| crystal | space group | case | functional | remark | result | measured |
|---|---|---|---|---|---|---|
| NaK₅O₂Po | P4/mmm, #123 | - | r2SCAN+D3(BJ)-ATM | doubtful | low-frequency dielectric constant 6.9 | - |
| CaPdGa2Pb | I4mm | - | PET-OMat-S (machine-learned potential) | - | G_Hill 15.88 GPa; isotropic Young's modulus in the Voigt–Reuss–Hill (VRH) scheme 43.33 GPa; single-crystal elastic constant C11 62.73 GPa; single-crystal elastic constant C12 43.63 GPa; single-crystal elastic constant C13 47.66 GPa; single-crystal elastic constant C33 84.91 GPa | - |
| Al₃CuPtRu | I4/mmm, #139 | - | PET-MAD-S 1.6 (machine-learned potential) | doubtful: the cell and its end members may not have kept one structure | mixing enthalpy with respect to P4/mmm Ru₂CuAl₃ and P4/mmm Pt₂CuAl₃ -27.62 meV atom⁻¹ | - |
| ordered Ta₀.₅Nb₀.₅Mo | P4/mmm, #123 | - | LDA | - | E_form -0.17 eV atom⁻¹ | - |
| Al₂CuSe₄ | P4̄2m, #111 | - | PET-OMAD-S (machine-learned potential) | - | lowest optical phonon frequency at Γ (imaginary shown as negative) 36.43 cm-1 | - |
| BiBa₂SbO₂Te₃ | Cm, #8 | - | MACE-MPA-0 (machine-learned potential) | - | bulk modulus K 30 GPa | - |
| BiNa₂Rb | Fm3̄m, #225 | - | LDA | - | mean atomic volume 29.6 Å3/atom | - |
| SrAg5In | I-4m2 | - | HSE12s | - | density of electronic states g(E) within roughly 0.2 eV on either side of the Fermi level 0.300 states/eV per atom | - |
| CdPd₃ | R3̄m, #166 | - | HSE | - | computed band gap Eg 0.00 eV | - |
| LuSH | P6̄m2, #187 | - | r²SCAN | - | mean atomic volume 14.0 Å3/atom | - |
| IrBa₂O₄ | I4/mmm, #139 | +2.4% shear strain between [100] and [001] | PET-OMat-S (machine-learned potential) | - | lowest optical phonon frequency at Γ (imaginary shown as negative) 90.47 cm-1 | - |
| alpha-quartz SiO₂ | P3₂21, #154 | +4.5% shear strain between [1-100] and [0001] | non-SCC DFTB (tight binding) | without LO-TO splitting | ω_max(Γ) 1206 cm-1 | unstrained SiO2 (P3221): highest zone-centre phonon 1157 cm⁻¹ (1.5 K, infrared reflectivity fit) |
| Au₂Pt₃ | P3̄m1, #164 | - | MS0 | - | density of electronic states g(E) within roughly 0.2 eV on either side of the Fermi level 0.903 states/eV per atom | - |
| Li2SnGeS4 | Cm | - | mBJ | - | average electron effective mass 0.63 m_0 | - |
| BaSrZr2O6 | P-6m2 | - | HSE | - | density ρ 5.554 g/cm3; mean distance to the closest neighbouring atom 2.200 angstrom; lattice parameter along the a axis 5.949 angstrom; unit cell dimension c 14.73 angstrom; average distance from Ba to its 9 nearest neighbors 2.933 angstrom; average distance from Sr to its 9 nearest neighbors 2.908 angstrom | - |
| LiNaBF₅ | C2/c, #15 | - | vdW-DF-cx | - | mean atomic volume 11.8 Å3/atom | - |
| SrCoF6 | R-3m | - | r²SCAN | - | largest single-site spin moment (m_max) 3.471 μB | - |
| chalcopyrite AlAgS₂ | - | +2% uniaxial strain along [001], other dimensions held | GGA-PBEsol | - | lowest optical phonon frequency at Γ (imaginary shown as negative) 39.28 cm-1; ⟨ε∞⟩ 6.121; orientationally averaged refractive index in the long-wavelength limit 2.474; extraordinary minus ordinary refractive index -0.051 | unstrained AlAgS2 (chalcopyrite, I-42d): refractive index 2.3 |
| Ga₂Y₂ScN₅ | R3m, #160 | - | HSE | - | E_form -1.04 eV atom⁻¹ | - |
| V | Pm3̄n, #223 | - | HSE | - | density of electronic states g(E) within roughly 0.2 eV on either side of the Fermi level 0.375 states/eV per atom | - |
| Mg2LaPd2 | I4/mmm | - | GGA-PBEsol | - | bulk modulus K 76 GPa | - |
| HfMg₆O₈ | Fm3̄m, #225 | - | r2SCAN+D3(BJ) | - | mean atomic volume 10.3 Å3/atom | - |
| Na2MgSiSe4 | I-42m | - | GGA-PBEsol | - | low-frequency dielectric constant 12.3 | - |
| CdCN₂ | I4̄2d, #122 | - | GGA-PBEsol | doubtful | hole effective mass (harmonic mean over directions) 1.706 m_0 | - |
| Mn₂HgCdTe₄ | P3m1, #156 | - | PET-OMat-S (machine-learned potential) | not the ground state | E_form -0.20 eV atom⁻¹ | - |
| LiMoCl6 | R-3 | - | PET-OMat-S (machine-learned potential) | - | E_form -1.24 eV atom⁻¹ | - |
| Pd₃La₄O₈ | I4/mmm, #139 | - | GGA-PBEsol | without LO-TO splitting | ω_max(Γ) 600 cm-1 | - |
| CaSnSe2 | P4/mmm | - | PET-OMAD-S (machine-learned potential) | - | max. Γ phonon freq. (computed cell) 179.4 cm-1; mixing enthalpy with respect to Fm3̄m SnSe and Fm3̄m CaSe 0.457 meV atom⁻¹ | - |
| Cd2Zn2S3Se | Cmm2 | - | BEEF-vdW | - | average electron effective mass 0.13 m_0 | - |
| AlMg₂ | P6₃/mmc, #194 | - | r2SCAN+rVV10 | - | E_form 0.05 eV atom⁻¹ | - |
| AgLuSSe | R3̄m, #166 | +1.5% biaxial strain in the (11-20) plane | r²SCAN | - | lowest optical phonon frequency at Γ (imaginary shown as negative) 44.16 cm-1; ⟨ε∞⟩ 7.577; orientationally averaged refractive index in the long-wavelength limit 2.753 | - |
| GaInAu₂S₄ | I4̄, #82 | - | HLE17 | - | average electron effective mass 0.11 m_0 | - |